* alpha-Si3N4 (space group P31c): evGW@r²SCAN theoretical band gap 6.8 eV [lab value: optical gap 5.6 eV (powder, diffuse reflectance edge)]
* PtCd3 (space group Pmmm, no. 47): DFT (r2SCAN) N(E) within ~0.2 eV of EF 0.286 states/eV per atom, avg. Fermi velocity vF 10.87 10⁵ m/s, Drude plasma energy ħω_p averaged over directions 7.612 eV, bulk resistivity × MFP, directional mean 10.68 10⁻¹⁶ Ω m²